Compound; Symmetry; System; experimental value; Functional; Remark; Result
In4Al3Sb2As5; R3m; -; -; DFT-r2SCAN; -; "lattice constant a 4.283 Å; lattice constant c 73.67 Å; density 4.929 g/cm³; mean distance to the nearest neighbour 2.576 Å; shortest distance from Al to its first shell of neighbours 2.449 Å; longest distance from Al to its first shell of neighbours 2.674 Å"
Zn2As2O7; P-1; -; Zn2As2O7 (C2/c): volume = 12.13 Å³/atom (240 K, diffraction); MACE-MPA-0 (machine-learned potential); -; volume 12.6 Å³/atom
SrPbSCl2; P2/m; same cell size and shape as SrCaSCl2; -; rVV10; -; calculated smallest direct gap 2.342 eV
C14 TiCr2; -; under biaxial strain of -1% in the (0001) plane; -; PBEsol+DMFT; -; calculated band gap 0.00 eV
Sc2MnZrO6; R3; -; -; BEEF-vdW; -; net magnetic moment 0.50 μB/atom
TaMo2Ni; R-3m; -; -; vdW-DF-cx; doubtful: it includes the strain energy of another functional's geometry; formation energy 0.28 eV/atom
AgYPo2; R-3m; -; -; DFT-PBEsol; -; volume 29.9 Å³/atom
MoWPt4; C2/m; (100) biaxial strain, ε∥ = +1.6%, ε⊥ = 0; -; DFT-r2SCAN; -; "density of states within about 0.2 eV of the Fermi level 0.569 states/eV per atom; energy relative to the unstrained cell 16.65 meV/atom; mean in-plane stress, positive in tension 10.52 GPa"
Zn2SnSiO6; R3; same cell size and shape as Zn2SnGeO6; -; DFT (LDA); -; mean electron effective mass 0.22 m_e
Ge7S2Se2Te3; R-3m; -; -; mBEEF; doubtful: it includes the strain energy of another functional's geometry; formation energy -0.02 eV/atom
In3Se; I4/mmm; -; -; DFT-r2SCAN; -; "density 6.633 g/cm³; mean distance to the nearest neighbour 3.208 Å; lattice constant a 4.536 Å; lattice constant c 20.61 Å; shortest distance from In to another atom 3.207 Å"
alpha-tetrathiafulvalene (C6H4S4); P2_1/c; at 2 gigapascals; -; HSE06+D3(BJ); -; calculated smallest direct gap 1.960 eV